Calculated properties

[SCAN] TiNbNO3 in P21: theoretical lowest direct band-gap energy E_dir = 2.538 eV
[HSE06@PBE] AlN in P63/mmc: theoretical lowest direct band-gap energy E_dir = 3.840 eV [measured: AlN (F-43m): smallest direct gap 5.93 eV (film, spectroscopic ellipsometry)]
[HSE03] HgZnS2 in P3m1: theoretical lowest direct band-gap energy E_dir = 1.177 eV
[HSE06@PBE] Ge3Hf2SnO9 in P3m1: theoretical lowest direct band-gap energy E_dir = 4.768 eV
[GGA-PBEsol] ZnCaO2 in P3m1, (0001) plane strained biaxially by -1%: theoretical lowest direct band-gap energy E_dir = 2.302 eV
[GGA-PBE] LuYLa2O6 in Pm, -3% uniaxial strain parallel to [001]: theoretical lowest direct band-gap energy E_dir = 4.284 eV
[HSE06 hybrid DFT] InGa5N6 in R3: theoretical lowest direct band-gap energy E_dir = 2.591 eV
[WC] cubic BaTiO3 in Pm-3m, +2.4% biaxial strain in the (110) plane: theoretical lowest direct band-gap energy E_dir = 1.629 eV [measured: unstrained BaTiO3 (Pm-3m): band gap 3.41 eV (thermal gap from high-temperature equilibrium conductivity (above 600 C), conductivity minimum vs PO2)]
[HSE06@PBE] R-Nb2O5 in C2/m, +1.5% uniaxial strain parallel to [010]: theoretical lowest direct band-gap energy E_dir = 4.848 eV [measured: unstrained Nb2O5 (orthorhombic, Pbam): band gap 3.5 eV]
[GGA-PBE] LaBiSc2O6 in P-3m1: theoretical lowest direct band-gap energy E_dir = 2.194 eV
[GLLB-SC] PtSnS4 in C2/m, (001) plane strained biaxially by +3%: theoretical lowest direct band-gap energy E_dir = 1.620 eV
[HSE06@PBE] InSbS3 in C2/m: theoretical lowest direct band-gap energy E_dir = 1.941 eV
[GGA-PBEsol] InAl2Sb3 in P3m1, +1% uniaxial strain along [0001], other dimensions held: theoretical lowest direct band-gap energy E_dir = 0.559 eV
[GW (G₀W₀@PBE)] TiO2 in P6222: theoretical lowest direct band-gap energy E_dir = 5.687 eV [measured: TiO2 (anatase, I41/amd): smallest direct gap 3.5 eV]
[PBE+D3] AlGa3O6 in Cm, [100], [010] shear strain component = +2.25%: theoretical lowest direct band-gap energy E_dir = 2.692 eV [measured: Al0.5Ga1.5O3 (alloy, monoclinic beta, C2/m): band gap 5.15 eV (film, XPS energy loss onset)]
[HSE06@PBE] Ga4Se3S in Cm: theoretical lowest direct band-gap energy E_dir = 1.898 eV
[HSE06 hybrid DFT] GeSe, isolated sheet, in-plane strain: +1%, biaxial: theoretical lowest direct band-gap energy E_dir = 3.248 eV
[WC] SnPb2SeTe2 in Imm2, (010) in-plane biaxial strain of +1.6%, no out-of-plane cell relaxation: theoretical lowest direct band-gap energy E_dir = 0.320 eV
[GGA-PBE] MoCrMg2O8 in Amm2: theoretical lowest direct band-gap energy E_dir = 2.635 eV
[GGA-PBE] BaSnCO in P3m1, at 4 GPa: theoretical lowest direct band-gap energy E_dir = 0.782 eV
[GGA-PBEsol] otavite (CdCO3) in R-3c, +4.5% biaxial strain in the (0001) plane: theoretical lowest direct band-gap energy E_dir = 3.282 eV
[HSE06 hybrid DFT] AlGaIn4P6 in Cm, -3% uniaxial strain parallel to [100]: theoretical lowest direct band-gap energy E_dir = 1.925 eV
[GLLB-SC] ZnCdF4 in Cmmm: theoretical lowest direct band-gap energy E_dir = 6.018 eV
[LAK] ZrHfO4 in P-4m2, in the HfTiO4 lattice: theoretical lowest direct band-gap energy E_dir = 5.253 eV
[DFT-LDA] cubic BaCl2, +0.5% uniaxial strain parallel to [001]: theoretical lowest direct band-gap energy E_dir = 5.278 eV
[WC] ZnMgO2 in R-3m: theoretical lowest direct band-gap energy E_dir = 2.974 eV [measured: ZnMgO2 (alloy, P63mc): band gap 4.5 eV (film)]
[GW (G₀W₀@PBE)] B1 KI, under an applied pressure of 8 GPa: theoretical lowest direct band-gap energy E_dir = 6.677 eV [measured: KI (rock salt, Fm-3m) at ambient pressure: band gap 6.34 eV (mostly low-temperature values)]
[LDA (VWN)] Mo2SeTe3, isolated sheet, uniaxial strain of +1% in the sheet plane, transverse to the shortest primitive vector: theoretical lowest direct band-gap energy E_dir = 1.216 eV
[PBE0@PBE] Zn3MgSSe3 in Pm, (001) in-plane biaxial strain of +2%, no out-of-plane cell relaxation: theoretical lowest direct band-gap energy E_dir = 3.203 eV
[GGA-PBE] zinc-blende BeSe in F-43m, +4.5% shear strain between [110] and [001]: theoretical lowest direct band-gap energy E_dir = 3.919 eV [measured: unstrained BeSe (zincblende, F-43m): smallest direct gap 5.5 eV (direct gap at zone centre)]
[GGA-PBEsol] SiO2 in Ima2, under an applied pressure of 8 GPa: theoretical lowest direct band-gap energy E_dir = 5.851 eV [measured: SiO2 (P42/mnm) at ambient pressure: optical gap 8.75 eV (single crystal, 290 K, optical absorption threshold)]
[r2SCAN meta-GGA] TlCsCl3 in Fm-3m, +2% strain along [111], no Poisson relaxation: theoretical lowest direct band-gap energy E_dir = 1.889 eV